First-principles data

We ran r2SCAN on Au$_6$In$_4$SnBi (space group C2/m) (-1.2% biaxial strain in the (010) plane) and found that its density of states within about 0.4 eV of the Fermi level is 0.376 states/eV per atom.
When Co$_2$NiCu$_2$ (space group Immm) is calculated with WC, the density of states within about 0.2 eV of the Fermi level is 0.930 states/eV per atom, the spin polarisation near the Fermi level is -60.93 % and the largest spin moment on one atom is 1.650 μB.
When Sb2B3N5 (space group Fmm2) is calculated with r²SCAN+rVV10, the density of states within about 0.2 eV of the Fermi level is 0.269 states/eV per atom.
We ran SevenNet-0 (machine-learned potential) on Cd3P2 (space group Pn-3m) and found that its formation energy is 0.1 eV/atom. In experiments on Cd3P2 (P42/nmc), the formation enthalpy is -120 kJ/mol, or -0.24 eV/atom (298 K, thermochemical tables).